Q: What does LDA give for murdochite-type MnMg₆O₈?
A: The largest spin moment on one atom is 2.653 μB.

Q: What does HSE06 give for AlB2-type MnB₂ (sheared by +1.12% between the [11̄00] and [0001] axes) (remark: doubtful: the result may have an error that comes from the set-up or the analysis)?
A: The largest spin moment on one atom is 3.463 μB.
Measurements on unstrained MnB2 (P6/mmm) find an ordered moment of 2.6 μB (powder, for Mn, neutron diffraction).

Q: What does BEEF-vdW give for OsCl4 (Cmmm) (+2% biaxial strain in the (001) plane)?
A: The largest spin moment on one atom is 1.364 μB, the energy relative to the unstrained cell is 0.755 meV/atom and the mean in-plane stress, positive in tension is 0.455 GPa.

Task: estimate the HISS result for tetragonal cobalt tin fluoride (CoSnF₆) (I4/m) (collinear AFM, moments changing sign from one (101) plane to the next).
Answer: largest spin moment on one atom 2.748 μB